## ZrHgTl2Cl6 (R3)
r2SCAN+rVV10 results
energy above hull: 101 meV/atom
cohesive energy: 3.47 eV/atom
density: 4.59 g/cm³
formation energy with spin-orbit coupling: -1.494 eV/atom

## CaZn2AlSi (I-4m2)
DFT (r2SCAN) results
reflectance (450 nm): 61 %
reflectance (550 nm): 60 %
reflectance (633 nm): 51 %
reflectance (650 nm): 49 %

## Tb4N2Se3 (C2/m)
DFT (r2SCAN) results
mean Bader charge (Tb): 1.90 e
mean Bader charge (N): -1.78 e
mean Bader charge (Se): -1.35 e

## Sc2Fe6Ge3 (P-62m)
DFT (r2SCAN) results
states at the Fermi level: 0.58 per eV per atom

## YBaB12 (Fm-3m)
DFT (r2SCAN) results
reflectance (450 nm): 27 %
reflectance (550 nm): 22 %
reflectance (633 nm): 15 %
reflectance (650 nm): 13 %

## GaZnPtPd (F-43m)
DFT (r2SCAN) results
absorption of a small sphere in water (400 to 700 nm): 34 μm²/μm³
absorption of a small sphere in water (700 to 1350 nm): 2.4 μm²/μm³

## NiSi (Pmmn)
DFT (r2SCAN) results
absorption of a small sphere in water (400 to 700 nm): 13 μm²/μm³
absorption of a small sphere in water (700 to 1350 nm): 5.6 μm²/μm³

## Ta5Zr (Cmmm)
DFT (r2SCAN) results
unscreened plasma energy of free electrons: 6.53 eV
least unscreened plasma energy over polarisations: 5.84 eV
lowest plasmon: 20.61 eV
plasmonic quality −ε1/ε2 at 633 nm: 0.91
sunlight absorbed by an opaque piece: 31 %
daylight through a 10 nm film: 46 %

## ZnIn2Ga8 (P4/mmm)
DFT (r2SCAN) results
remark: metallic, and in good metals electrons carry most of the heat
bulk over shear modulus: 5.34
longitudinal sound speed: 3.07 km/s
transverse sound speed: 1.19 km/s
mean sound speed: 1.35 km/s
Debye temperature: 148 K
minimum lattice thermal conductivity: 0.41 W/(m K)

## KSb4F13 (I-4)
r2SCAN shifted to the HSE06 gap results
onset of direct absorption at 1 per μm: 6.35 eV
calculated onset above band gap: 0.23 eV
onset of direct absorption at 10 per μm: 6.56 eV
direct absorption at 589 nm: 0.00 per μm
efficiency of an ideal solar cell 0.5 μm thick by direct absorption: 0.0 %

## Hf2NbZn (P4/mmm)
DFT (r2SCAN) results
remark: elastically unstable
density: 11.3 g/cm³

## InHf4AsN2 (P-6m2)
DFT (r2SCAN) results
resistivity times mean free path along worst axis: 27.2 ×10⁻¹⁶ Ω m²

## Tl5Pu3O12 (P-62m)
DFT (r2SCAN) results
nearest neighbours (Pu–O): 1.86 Å
nearest neighbours (Tl–O): 2.83 Å

## InSrRaSbO6 (F-43m)
DFT (r2SCAN) results
energy of formation: -2.3 eV/atom

## FeRhPd6 (P4/mmm)
DFT (r2SCAN) results
reflectance (450 nm): 68 %
reflectance (550 nm): 70 %
reflectance (633 nm): 70 %
reflectance (650 nm): 70 %

## YbLaO3 perovskite
DFT (r2SCAN) results
magnetisation: 0.16 T

## Zr3Se4 (Cmmm)
DFT (r2SCAN) results
energy of formation: -1.5 eV/atom

## Co2CuCl6 (C2/c)
r2SCAN+U+rVV10 results
electron density of states mass: 17 m_e
effective density of conduction states at 300 K: 1.8e+21 per cm³
distance to the next conduction band of its spin: 2.29 eV
hole mass: 6.1 m_e
hole density of states mass: 10 m_e
effective density of valence states at 300 K: 7.9e+20 per cm³

## β-Mo2NdRbO8
DFT (r2SCAN) results
volume: 17 Å³/atom
observed: volume = 16.66 Å³/atom (diffraction)

## La2Au3Ga5 (Ibam)
DFT (r2SCAN) results
width of hyperbolic range: 0.00 eV
mean interband ε2 from 800 to 2500 nm: 33

## InCdLi6 (Amm2)
DFT (r2SCAN) results
plasma frequency: 4.69 eV
rms Fermi velocity: 7.28 ×10⁵ m/s
resistivity times mean free path: 17.1 ×10⁻¹⁶ Ω m²
lowest plasma frequency: 3.99 eV
highest plasma frequency: 5.25 eV
resistivity times mean free path along best axis: 13.8 ×10⁻¹⁶ Ω m²

## Mg7Pd2Zn (P3m1)
DFT (r2SCAN) results
remark: metallic, and in good metals electrons carry most of the heat
bulk over shear modulus: 2.42
longitudinal sound speed: 4.81 km/s
transverse sound speed: 2.48 km/s
mean sound speed: 2.78 km/s
Debye temperature: 305 K
minimum lattice thermal conductivity: 0.74 W/(m K)

## Mo4VTi (P4/mmm)
DFT (r2SCAN) results
colour CIELAB (L*): 82
colour CIELAB (a*): -2
colour CIELAB (b*): 2
colour CIELAB (C*): 3

## Pd9ZrLa2 (P4/mmm)
DFT (r2SCAN) results
colour CIELAB (L*): 80
colour CIELAB (a*): -3
colour CIELAB (b*): 4
colour CIELAB (C*): 5